Computed values

PET-OMat-S (machine-learned potential) run on indium(II) sulfide (space group I4/mmm), P = 1.5 GPa finished: volume per atom = 22.3 Å3/atom [experiment: InS (Pnnm) at ambient pressure: volume 23.29 Å³/atom (diffraction)]
GGA-PBEsol run on Mo2FePt9 (space group P4/mmm), in the Cr2FePt9 lattice (remark: doubtful) finished: elastic stiffness coefficient c13 = 262.1 GPa, elastic stiffness coefficient c33 = 421.6 GPa, elastic stiffness coefficient c44 = 159.6 GPa, maximum local spin moment = 3.192 μ_B, ν_VRH = 0.329, longitudinal sound speed in the polycrystalline material = 5.002 km/s
MGGAC run on C20H17N3O3 (space group P1), P = 4 GPa (remark: doubtful) finished: conduction-band effective mass = 4.49 m_e
PET-OMAD-S (machine-learned potential) run on Si3C2Ge (space group C222), P = 9 GPa finished: volume per atom = 12.6 Å3/atom
r²SCAN run on Zn2AsN3 (space group Cmc21) finished: volume per atom = 11.5 Å3/atom
r²SCAN run on bismuth oxyselenide (space group I4/mmm) finished: lattice parameter a = 3.896 Å, unit cell dimension c = 12.29 Å, mass per unit volume = 9.416 g/cm³, average nearest-neighbor distance ⟨dNN⟩ = 2.516 Å [experiment: a = 3.88, c = 12.16 Å (tetragonal layered)]
PET-OMat-S (machine-learned potential) run on SrAgTeBr (space group P4/nmm) finished: formation energy = -1.25 eV/atom
LAK run on RuNiAl2 (space group P4/mmm) finished: electronic DOS in a window of about ±0.2 eV centered on the Fermi energy = 0.191 states/eV per atom, mean Fermi velocity ⟨vF⟩ = 7.123 10⁵ m/s